Computed values

Ru4Ge3Si (space group R3), +2% biaxial strain in the (0001) plane
functional: PET-OMat-S+D3(BJ) (machine-learned potential)
total energy per atom referenced to zero strain: 12.39 meV per atom
avg. in-plane stress (+ = tension): 6.983 GPa

tetragonal AgBSe2 (space group I-42d, no. 122), pressurized to 1.5 GPa
functional: PBEsol
unit-cell edge length a: 5.660 Å
c-axis lattice parameter: 9.140 Å
calculated density: 6.275 g/cm3
mean NN distance: 2.199 Å
⟨d⟩ from the B site to its 4 NNs: 2.069 Å

TiGeS3Se (space group P3m1)
functional: PBE+D3(BJ)
calculated density: 4.178 g/cm3
mean NN distance: 2.433 Å
unit-cell edge length a: 3.416 Å
c-axis lattice parameter: 11.63 Å
⟨d⟩ from the Ti site to its 6 NNs: 2.479 Å

rhombohedral Pd2ZrSrSb2 (space group R3m, no. 160)
functional: vdW-DF
remark: doubtful: it includes the strain energy of another functional's geometry
formation energy per atom: -0.8 eV/atom

hexagonal NbN (space group P6_3mc, no. 186)
functional: PET-MAD-S 1.6 (machine-learned potential)
volume per atom: 13 Å³/atom
lab value: NbN (Fm-3m): volume = 10.52 Å³/atom (diffraction)

tetragonal TiPbO3 (space group P4mm, no. 99)
functional: GW (G0W0 from PBEsol)
computed Eg: 3.5 eV

monoclinic SnLi2O3 (space group C2/c, no. 15)
functional: PBE
volume per atom: 10 Å³/atom

SiO2 (space group P6222), -3% biaxial strain in the (0001) plane
functional: BKS (force field)
volume per atom: 13 Å³/atom
lab value: unstrained SiO2 (P6222): volume = 13.23 Å³/atom (diffraction)

cubic CuK2SbBr6 (space group Fm-3m, no. 225)
functional: rSCAN
computed Eg: 0.5 eV

monoclinic Al2GaIn5P6Sb2 (space group Pm, no. 6)
functional: r2SCAN
volume per atom: 26 Å³/atom

monoclinic BiK2CPO7 (space group P2_1/m, no. 11), uniaxial strain ∥ [100]: +3%
functional: PBEsol
volume per atom: 17 Å³/atom

rhombohedral BiCuNCl (space group R3m, no. 160)
functional: rev-vdW-DF2
unit-cell edge length a: 3.535 Å
c-axis lattice parameter: 19.57 Å
calculated density: 7.573 g/cm3
mean NN distance: 2.368 Å

Ga2AlPSb2 (space group P3m1)
functional: PET-MAD-S 1.6 (machine-learned potential)
volume per atom: 26 Å³/atom

GaAl2InSe6, sheet, biaxial strain ε∥ = +3.6%
functional: HSE06
remark: doubtful
ionization energy: 6.6 eV

trigonal ordered Ga0.75Al0.25P (space group P3m1, no. 156)
functional: PBE
formation energy per atom: -0.5 eV/atom

monoclinic HfMgK2O4 (space group C2/m, no. 12), uniaxial strain ∥ [001]: -2%
functional: PBE
volume per atom: 14 Å³/atom

Nb3SnS6Se2 (space group Pm)
functional: r2SCAN+rVV10
DOS within ~0.4 eV of EF: 0.487 states/eV per atom

orthorhombic GaCo2Fe (space group Cmmm, no. 65), +3% equibiaxial strain in (001)
functional: SevenNet-0 (machine-learned potential)
volume per atom: 12 Å³/atom
lab value: unstrained GaCo2Fe (Fm-3m): volume = 11.80 Å³/atom (diffraction)

monoclinic ordered GaAs0.25Sb0.75 (space group Cm, no. 8), pressurized to 1.5 GPa
functional: r2SCAN
computed lowest direct bandgap: 0.166 eV
lab value: GaAs0.25Sb0.75 (alloy, F-43m) at ambient pressure: band gap = 0.68 eV (polycrystal, 300 K, optical)

trigonal GaInAl2O6 (space group P-3m1, no. 164), uniaxial strain ∥ [0001]: +2.25%
functional: LDA
hole effective mass (harmonic mean over directions): 1.711 m0
total energy per atom referenced to zero strain: 4.446 meV per atom
uniaxial stress (tension positive): 6.636 GPa

ZrSSe, sheet
functional: PBE
unit-cell edge length a: 3.735 Å
mean NN distance: 2.613 Å
vertical distance between the top and bottom atoms: 3.028 Å

hexagonal Al3Hf3C5 (space group P6_3/mmc, no. 194)
functional: PBEsol
unit-cell edge length a: 3.308 Å
c-axis lattice parameter: 27.26 Å
calculated density: 8.700 g/cm3
mean NN distance: 2.121 Å
min. C–1NN distance: 1.910 Å
first-shell C bond distance (max.): 2.336 Å

HfVAsP (space group Imm2)
functional: PET-OMat-S (machine-learned potential)
shear modulus (VRH average): 66.91 GPa
Young's modulus (Voigt–Reuss–Hill average): 172.2 GPa
Poisson's ratio (Hill): 0.287
longitudinal wave velocity of the polycrystalline aggregate: 5.188 km s⁻¹
transverse acoustic velocity vT in polycrystalline form: 2.834 km s⁻¹
elastic-constant Debye temperature TD: 368.1 K

tetragonal CaSrAsBr (space group P4/mmm, no. 123)
functional: WC
volume per atom: 29 Å³/atom